PET-OMAD-S (machine-learned potential) run on Ga2InPAs2 (P3m1, trigonal), (0001) plane strained biaxially by -1.5% finished: volume = 23 Å³ per atom
HSE06 run on ordered In0.5Al0.5P0.5As0.5 (P3m1, trigonal) finished: theoretical band gap = 1.6 eV
PBEsol run on CoRuCuAl2 (P4mm, tetragonal), +1.8% [001]/[100] shear strain finished: density of states within about 0.2 eV of the Fermi level = 0.705 states/eV per atom, energy relative to the unstrained cell = 1.653 meV/atom, shear stress = 2.408 GPa
vdW-DF2 run on NiCu5 (Cmmm), at 5 GPa finished: volume = 12 Å³ per atom
PET-OMAD-S (machine-learned potential) run on Ga4Al3P2As5 (R3m) finished: formation energy = -0.4 eV per atom
r²SCAN run on ordered PbS0.125Se0.875 (P-6m2, hexagonal) finished: volume = 36 Å³ per atom
PET-OMAD-S+D3(BJ) (machine-learned potential) run on C8H6Br4 (P-1, triclinic) finished: volume = 14 Å³ per atom [experiment: volume 14.70 Å³/atom (100 K, diffraction)]
r²SCAN run on Ni2FeTaO6 (R3, rhombohedral) finished: lattice constant a = 5.063 Å, lattice constant c = 13.99 Å, density = 7.219 g/cm³, mean distance to the nearest neighbour = 1.944 Å
HSE06 run on Sr2ZnH6 (I4/mmm, tetragonal) finished: theoretical band gap = 2.3 eV
r²SCAN run on BaCa3S4 (P4/mmm), on the lattice of BaSr3S4 finished: shear modulus (Hill average) = 26.55 GPa, Young's modulus (Hill average) = 62.29 GPa, elastic constant C11 = 70.23 GPa, elastic constant C12 = 15.75 GPa, elastic constant C13 = 14.20 GPa
vdW-DF run on In3AlNAs3 (P3m1, trigonal), (0001) plane strained biaxially by +1.2% finished: volume = 27 Å³ per atom
TASK run on ordered Ga0.25Al0.75N (R3m, rhombohedral) finished: theoretical smallest direct gap = 4.483 eV [experiment: Ga0.25Al0.75N (alloy, P63mc): band gap 5.2 eV (film, doped, 295 K, photoluminescence)]
LDA run on CsCl-type AgSc, (001) plane strained biaxially by +1% finished: density of states within about 0.2 eV of the Fermi level = 0.878 states/eV per atom, mean Fermi velocity = 4.268 10⁵ m/s, energy relative to the unstrained cell = 0.715 meV/atom, mean in-plane stress, positive in tension = 0.824 GPa
r2SCAN+SOC run on PrTiGe (P4/nmm, tetragonal), (100) plane strained biaxially by +0.8% finished: largest spin moment on one atom = 2.147 μB, largest orbital moment on one atom, in size = 0.428 μB
PBEsol run on Co4AgIr (P4/mmm, tetragonal) finished: net magnetic moment = 1.0 μB per atom
PBEsol run on Zn4O3Te (I-42m, tetragonal) finished: bulk modulus = 104 GPa
r²SCAN run on Ti5CrSn2O (Cm) finished: formation energy = -0.8 eV per atom
OFR2 run on InSb4Te7 (P-3m1, trigonal), (0001) plane strained biaxially by +1.6% finished: density of states within about 0.4 eV of the Fermi level = 0.263 states/eV per atom
SevenNet-0 (machine-learned potential) run on AsSe2 (R-3m, rhombohedral) (remark: doubtful: it includes the strain energy of another functional's geometry) finished: formation energy = -0.1 eV per atom
HSE06 run on TlFeSe2 (C2/m, monoclinic), uniaxial strain ∥ [010]: -3%, transverse dimensions constant (remark: not the ground state; doubtful: it relaxed to a cell whose proportions differ from the given one's by over 8%) finished: theoretical band gap = 0.0 eV [experiment: unstrained TlFeSe2 (C2/m): band gap 0.68 eV (electrical conductivity vs temperature)]
PBEsol run on InB3N3P (Amm2), at 2 GPa finished: lattice constant a = 2.593 Å, lattice constant b = 7.692 Å, lattice constant c = 10.96 Å, density = 3.348 g/cm³, mean distance to the nearest neighbour = 1.560 Å, shortest distance from In to its first shell of neighbours = 2.202 Å
PBEsol run on Ca3SiO (Imma, orthorhombic), -0.5% uniaxial strain parallel to [010] finished: volume = 20 Å³ per atom [experiment: unstrained Ca3SiO (Pnma): volume 20.98 Å³/atom (diffraction)]
SevenNet-l3i5 (machine-learned potential) run on CuZrF6 (R-3, rhombohedral) finished: volume = 16 Å³ per atom
r²SCAN run on Nb5WCo4 (P4/mmm, tetragonal), +0.75% uniaxial strain parallel to [001] finished: mean transverse strain = -0.229 %